DFT results

* orthorhombic ordered ZnSn0.5Ge0.5N2 [Pmn21, no. 31]: WC (remark: doubtful: it includes the strain energy of another functional's geometry) enthalpy of formation -0.30 eV atom⁻¹
* hexagonal Cd2WNbN4 [P-6m2, no. 187], under 2.5 GPa pressure: r2SCAN meta-GGA (V − V_0)/V_0 -1.075 %
* orthorhombic B4AlP3As2 [Imm2, no. 44]: r2SCAN meta-GGA mass density 3.691 g/cm^3, average nearest-neighbor distance ⟨d_NN⟩ 2.024 Å, a 3.384 Å, lattice constant b 17.09 Å, c-axis length 4.868 Å, mean distance d_avg of the 4 nearest atoms from the B site 2.047 Å
* rhombohedral PbTiO3 [R-3c, no. 167]: SevenNet-l3i5 (machine-learned potential) atomic volume 12.5 Å3/atom [measured: PbTiO3 (P4mm): volume 12.66 Å³/atom (90 K, diffraction)]
* orthorhombic La4SiSbS2 [Imma, no. 74]: SevenNet-0 (machine-learned potential) Voigt–Reuss–Hill shear modulus 25.96 GPa, E_VRH 68.78 GPa, Poisson's ratio ν_H in the Hill approximation 0.325, longitudinal sound speed in the polycrystalline material 4.253 km s⁻¹, polycrystalline transverse sound velocity 2.168 km s⁻¹, θ_D^el 235.6 K
* orthorhombic SrPd5Ge2 [Immm, no. 71], (001) biaxial strain, ε = +2.4%: r2SCAN meta-GGA atomic volume 18.3 Å3/atom
* tetragonal TiPt2Al [P4/mmm, no. 123], (001) biaxial strain, ε = -3%: optB88-vdW (remark: without LO-TO splitting) highest-frequency Γ mode without LO–TO splitting 343 1/cm
* hexagonal Ti2FeN [P63/mmc, no. 194]: DFT (PBEsol) longitudinal sound speed in the polycrystalline material 6.901 km s⁻¹, polycrystalline transverse sound velocity 3.562 km s⁻¹, θ_D^el 529.1 K
* monoclinic ordered Mg0.5Cd0.25Zn0.25S [Cm, no. 8]: r2SCAN meta-GGA mass density 3.281 g/cm^3, average nearest-neighbor distance ⟨d_NN⟩ 2.404 Å, a 13.19 Å, lattice constant b 3.979 Å, c-axis length 6.943 Å, interaxial angle β in the conventional cell 99.87 degrees
* monoclinic ordered Na0.5Li0.5RuS3 [C2, no. 5]: r2SCAN meta-GGA median photon energy of the optical transitions 2.709 eV
* rhombohedral Mn2NiWO6 [R3, no. 146]: PBE+U a 5.324 Å, c-axis length 14.02 Å
* orthorhombic SrPbGeSe4 [Ama2, no. 40], applied [100]–[010] shear of +3.6%: DFT (PBEsol) median photon energy of the optical transitions 3.776 eV, strain energy per atom 1.337 meV atom⁻¹, shear stress τ 0.458 GPa
* rhombohedral Pd6Ga [R-3, no. 148]: MACE-MPA-0 (machine-learned potential) enthalpy of formation -0.22 eV atom⁻¹
* Ag2S [Cmcm]: HSE06 hybrid DFT (remark: doubtful: it relaxed to a cell whose proportions differ from the given one's by over 8%) compression modulus 24 GPa
* BiAlO3 [R-3c]: DFT (PBEsol) atomic volume 10.7 Å3/atom
* FeCo3Ni3 [P63/m], -3.6% biaxial strain in the (0001) plane: MACE-MPA-0 (machine-learned potential) strain energy per atom 43.43 meV atom⁻¹, direction-averaged in-plane stress σ_ip (positive for tension) -19.28 GPa